- C₉H₇N₃OS (space group P1̄): r2SCAN+D3(BJ) formation energy -0.13 eV/atom
- Cu2CdTiSe2Te2 (space group Fmm2): PET-MAD-S 1.6 (machine-learned potential) volume 25.9 Å³/atom
- lithium iodate (space group P6₃): GGA-PBEsol lattice constant a 5.404 Å, lattice constant c 5.062 Å, density 4.717 g/cm³, mean distance to the nearest neighbour 1.881 Å, shortest distance from I to its first shell of neighbours 1.834 Å, longest distance from I to its first shell of neighbours 1.834 Å; vs measured: a = 5.478, c = 5.17 Å (diffraction), density 4.49 g/cm³ (hexagonal, 298 K, X-ray density)
- C₆H₂₂Cl₄N₂Sn (space group P1̄): PBEsol+D3(BJ) (remark: doubtful: it includes the strain energy of another functional's geometry) formation energy -0.41 eV/atom
- KSbTe₂ (space group R3m): r²SCAN elastic constant C13 17.53 GPa, elastic constant C33 49.14 GPa, elastic constant C44 16.09 GPa, Poisson's ratio (Hill average) 0.265, longitudinal speed of sound in a polycrystal 3.228 km/s, transverse speed of sound in a polycrystal 1.826 km/s
- C₂Cl₃N (space group Cmc2₁), pressurized to 3 GPa: GGA-PBEsol calculated band gap 4.06 eV
- W3Ti2Si2C7 (space group R3m), at 1.5 GPa: GGA-PBEsol volume 12.0 Å³/atom
- NaInHfF6 (space group P312), +3% biaxial strain in the (10-10) plane, other dimensions held: AK13 (remark: doubtful) mean electron effective mass 2.58 m_e